DFT results

| Formula | Symmetry | System | Functional | Remark | Result | measured |
|---|---|---|---|---|---|---|
| hexagonal MoAs | P-6m2 | - | MACE-MPA-0 (machine-learned potential) | - | volume per atom 16.0 A^3/atom | - |
| orthorhombic RbTlF2 | Pmma | 4:4 superlattice | OFR2 | doubtful: it includes the strain energy of another functional's geometry | E_form -2.13 eV per atom | - |
| K2AlRhSeS3 | Cm | 1 + 1 superlattice | PBEsol | - | mean electronic dielectric constant ε∞ 7.409; directionally averaged long-wavelength refractive index 2.722 | - |
| tetragonal CaNiPdGeSi | P4/nmm | 1:1 superlattice | MACE-MPA-0 (machine-learned potential) | - | volume per atom 17.1 A^3/atom | - |
| Sb2SSe2 | - | 2D sheet | rev-vdW-DF2 | - | E_form -0.25 eV per atom | - |
| Po3Bi2 | - | 2D sheet, bilayer, parallel stacking, Po over Po | HSE06+D3 | - | lattice parameter a 4.443 angstrom; nearest-neighbor distance averaged over all atoms 3.162 angstrom; vertical distance between the top and bottom atoms 19.28 angstrom; distance between the centres of the two layers 11.53 angstrom | - |
| monoclinic Y2Hf4C3N3 | P2/c | 2:2 superlattice | PET-OMat-S (machine-learned potential) | - | E_form -1.35 eV per atom | - |
| rhombohedral NbSeS | R-3m | 2:2 superlattice | GFN1-xTB (tight binding) | - | density of states N(E) averaged over approximately EF ± 0.4 eV 1.097 states/eV per atom | - |
| orthorhombic MgHgCd2Se4 | P2221 | 2:2 superlattice | MGGAC | - | me* 0.16 m_0 | - |
| InBiTe2 | R-3m | - | N12 | - | calculated Eg 0.00 eV | - |
| rhombohedral Ti2GaZn3 | R-3m | - | PBEsol+SOC | - | magnetic moment 0.23 μ_B/atom | - |
| cubic Nb3Tl | Pm-3n | - | SevenNet-0 (machine-learned potential) | - | volume per atom 19.3 A^3/atom | volume = 18.58 Å³/atom (diffraction) |